Computed values

When Y6CrO12 in R-3 is calculated with r²SCAN, the C15 is 11.2 GPa.
When La2AgAl2 in C2/m is calculated with r²SCAN, the shear modulus G is 21.3 GPa, the Young's modulus of elasticity is 55.9 GPa, the ν is 0.31, the density ρ is 5.57 g cm⁻³, the modulus of hydrostatic compression is 46.1 GPa and the universal elastic anisotropy (AU) is 1.3.
When iron monoaluminide in Imma is calculated with r²SCAN, the formation energy from the elements is -0.24 eV per atom. As measured, FeAl (Pm-3m) has a formation enthalpy of -51.04 kJ/mol (298 K).
We ran r2SCAN+U on ZnMnSnF6 in P-31c and found that its n(Sn 5p) per atom summed over filled states is 0.6, its band center ε_5p − E_VBM of occupied Sn states is -5.31 eV, its n(F 2p) per atom summed over filled states is 5.7 and its band center ε_2p − E_VBM of occupied F states is -4.78 eV.
When ScZn2 in P-62m is calculated with r²SCAN, the formation energy from the elements is -0.39 eV per atom.
When CuMgP2O7 in P21/c is calculated with r²SCAN, the electron m* (∥ b) is 16 mₑ.
When C17H15NO in P-1 is calculated with r2SCAN+rVV10, the electron DOS mass mde is 5.2 mₑ, the conduction band effective density of states Nc at room temperature is 3e+20 per cm³, the E_CB2 − E_CB1 is 0.11 eV, the mh* is 13 mₑ, the hole DOS mass mdh is 9.5 mₑ and the effective density of states in the valence band at room temperature is 7.3e+20 per cm³.
We ran r²SCAN on La2Ag3In5 in Cmc2_1 and found that its orbital-resolved DOS at EF for La 5d (eV⁻¹ per La atom) is 0.77, its orbital-resolved DOS at EF for La 4f (eV⁻¹ per La atom) is 0.090, its orbital-resolved DOS at EF for Ag 4d (eV⁻¹ per Ag atom) is 0.055, its orbital-resolved DOS at EF for In 5s (eV⁻¹ per In atom) is 0.051 and its orbital-resolved DOS at EF for In 5p (eV⁻¹ per In atom) is 0.33.
We ran r2SCAN+rVV10 on Co5IrTe12 in C2/m and found that its ρλ along the worst axis is 97.5 ×10⁻¹⁶ Ω m².
When Rb2In4O7 in P-31m is calculated with r2SCAN shifted to the HSE06 gap, the n(E ⊥ c) at 589 nm is 1.98 and the index of refraction for c-polarized light (589 nm) is 1.92.
When Sc5Sn3 in I4/mcm is calculated with r²SCAN, the DOS at EF with SOC is 0.49 per eV per atom.
When Hg2TcO2F4 in C2/m is calculated with r2SCAN+rVV10 shifted to the HSE06 gap, the theoretical absorption onset energy minus bandgap is 0.11 eV, the E_onset (direct absorption, α = 10/μm) is 3.28 eV, the direct optical absorption coefficient α at λ = 589 nm is 0.00 per μm and the ideal solar cell efficiency for a 0.5 μm thick absorber with direct absorption only is 13.5 %.
When C10H8BrNO2 in P-1 is calculated with r2SCAN+rVV10, the formation energy from the elements is -0.21 eV per atom.
We ran r²SCAN on Sr8Rh3RuO16 in I-4 and found that its C16 is -2.7 GPa.
We ran r²SCAN on BaMg(CO3)2 in R-3 and found that its shear modulus G is 35.0 GPa, its Young's modulus of elasticity is 91.3 GPa, its ν is 0.30, its density ρ is 3.84 g cm⁻³, its modulus of hydrostatic compression is 66.6 GPa and its universal elastic anisotropy (AU) is 3.0. In the lab, BaMg(CO3)2 (R-3c) shows a bulk modulus of 66.2 GPa (single crystal, single-crystal X-ray diffraction in a diamond-anvil cell). In the lab, BaMg(CO3)2 (norsethite, R32) shows a density of 3.837 g/cm³ (single crystal, natural).
When Y7Ga3N2 in Cmmm is calculated with r²SCAN, the imaginary dielectric function ε2 (interband only) at 0.5 eV is 26, the imaginary dielectric function ε2 (interband only) at 0.75 eV is 17, the imaginary dielectric function ε2 (interband only) at 1 eV is 15, the imaginary dielectric function ε2 (interband only) at 1.25 eV is 22, the imaginary dielectric function ε2 (interband only) at 1.5 eV is 24 and the imaginary dielectric function ε2 (interband only) at 2 eV is 21.